DFT results

## ZrTiN2 in C2/m, +1.6% uniaxial strain along [010], other dimensions held
r²SCAN results
N(E) within ~0.4 eV of E_F: 0.394 states/eV per atom
strain-induced change in total energy: 3.754 meV per atom
tension-positive uniaxial stress: 7.116 GPa

## Y6FeO12 in R-3
HSE06 results
largest local spin magnetic moment μ_spin: 3.076 Bohr magnetons

## TiCrSiC3 in P3m1
PET-OMat-S (machine-learned potential) results
Voigt–Reuss–Hill shear modulus: 62.17 GPa
modulus of elasticity (Hill average): 165.9 GPa
stiffness matrix element C11: 302.9 GPa
stiffness matrix element C12: 114.9 GPa
stiffness matrix element C13: 99.35 GPa
stiffness matrix element C33: 275.2 GPa

## Ge2SnSSe2 in P-3m1
AM05 results
frequency of the lowest Γ-point optical mode (negative values denote imaginary frequencies): -53.72 cm-1

## InPd4Au in Cmmm
HSEsol results
N(E) within ~0.2 eV of E_F: 0.238 states/eV per atom
Voigt–Reuss–Hill shear modulus: 49.42 GPa
modulus of elasticity (Hill average): 135.5 GPa
Poisson's ratio (Voigt–Reuss–Hill average): 0.371
longitudinal wave velocity of the polycrystalline aggregate: 4.290 km/s
polycrystalline transverse sound velocity: 1.942 km/s

## SnCa2Se4 in Cmmm
SevenNet-l3i5 (machine-learned potential) results
Voigt–Reuss–Hill shear modulus: 17.58 GPa
modulus of elasticity (Hill average): 45.00 GPa
Poisson's ratio (Voigt–Reuss–Hill average): 0.280
longitudinal wave velocity of the polycrystalline aggregate: 3.708 km/s
polycrystalline transverse sound velocity: 2.050 km/s
elastic-constant Debye temperature T_D: 220.8 K

## BeRb4AsP in P1
r2SCAN+D3(BJ)-ATM results
remark: doubtful: it includes the strain energy of another functional's geometry
configurational energy (R3m ordering taken as zero): 0.181 meV per atom

## GaTi7N2 in Fm-3m
r²SCAN results
lattice constant a: 8.255 Å
mass per unit volume: 5.111 g/cm^3
mean nearest-neighbour distance: 2.235 Å

## Li2RbCsBr4 in Imm2
r²SCAN results
volume per atom: 33 Å³/atom

## GaHf4Se8 in F-43m, on the lattice of Hf4GaS8
HSE06 results
calculated energy band gap: 0.0 eV

## Mg2GeO4 in I4/mmm, at 16 GPa
mTASK results
directional harmonic mean hole mass ⟨1/m_h*⟩⁻¹: 1.167 mₑ

## InCu3BaS4 in Ama2
PET-OMat-S (machine-learned potential) results
bulk modulus B_0: 54 GPa

## TiCoCu in I4mm, at 7.5 GPa
PBEsol results
remark: doubtful: a reported test of magnetic order or of stability may not show what is said of it
largest local spin magnetic moment μ_spin: 0.330 Bohr magnetons

## Cu2Li2O3 in I41/amd
MACE-MPA-0 (machine-learned potential) results
frequency of the lowest Γ-point optical mode (negative values denote imaginary frequencies): 26.03 cm-1

## PtCo2TiSi4 in Pm
r²SCAN results
heat of formation: -0.4 eV/atom

## MgB2GeO6 in R-3, at 8 GPa
PBEsol results
volume per atom: 8 Å³/atom

## FeCu3Se2S2 in Cmm2
r²SCAN results
heat of formation: -0.3 eV/atom

## Y4Zn3In in R-3m
PBEsol results
N(E) within ~0.2 eV of E_F: 0.951 states/eV per atom

## IrIn2BiO8 in Cmmm, -1.6% biaxial strain in the (001) plane
PBEsol results
magnetic moment: 0.1 Bohr magnetons per atom

## Al4BSb5 in I-4m2
PET-OMAD-S (machine-learned potential) results
frequency of the lowest Γ-point optical mode (negative values denote imaginary frequencies): 48.34 cm-1

## La2Pt2In in P4/mbm
r2SCAN+SOC results
remark: doubtful
N(E) within ~0.2 eV of E_F: 0.533 states/eV per atom

## Ag9InSn2 in P-6m2, -1.5% biaxial strain in the (0001) plane
r²SCAN results
remark: doubtful
strain-induced change in total energy: 4.521 meV per atom

## Cr3Mo2C2 in C2/m, +2.4% uniaxial strain along [100], other dimensions held
AM05 results
remark: doubtful: the average over energy may be far from the value at the Fermi level itself, and can even change the other way
N(E) within ~0.2 eV of E_F: 0.712 states/eV per atom

## PtHf in Pmma
PBEsol results
volume per atom: 18 Å³/atom
experiment: PtHf (Pm-3m): volume = 16.85 Å³/atom (diffraction)

## TlKO in C2/m, +0.8% uniaxial strain along [100]
r²SCAN results
directional harmonic mean hole mass ⟨1/m_h*⟩⁻¹: 1.550 mₑ
strain-induced change in total energy: 0.060 meV per atom
tension-positive uniaxial stress: 0.230 GPa

## Mg5CuNi2O8 in P4/mmm
r²SCAN results
remark: doubtful
stiffness matrix element C13: 118.8 GPa
stiffness matrix element C33: 313.3 GPa
stiffness matrix element C44: 123.0 GPa
largest local spin magnetic moment μ_spin: 1.687 Bohr magnetons
Poisson's ratio (Voigt–Reuss–Hill average): 0.242
longitudinal wave velocity of the polycrystalline aggregate: 8.315 km/s

## Cr2VB4 in Immm
PBEsol results
heat of formation: -0.7 eV/atom

## ZnBH5 in C2/c
PBEsol results
conduction-band effective mass: 0.48 mₑ

## Sn3Au12Sb in Fmm2
r²SCAN results
N(E) within ~0.4 eV of E_F: 0.256 states/eV per atom

## CuCo5 in P-6m2
EAM (force field) results
bulk modulus B_0: 172 GPa

## VTi5C6 in C2/m
r²SCAN results
⟨d⟩ from the Ti site to its 6 NNs: 2.156 Å

## MnCoS3 in P21/m
r²SCAN results
magnetic moment: 0.5 Bohr magnetons per atom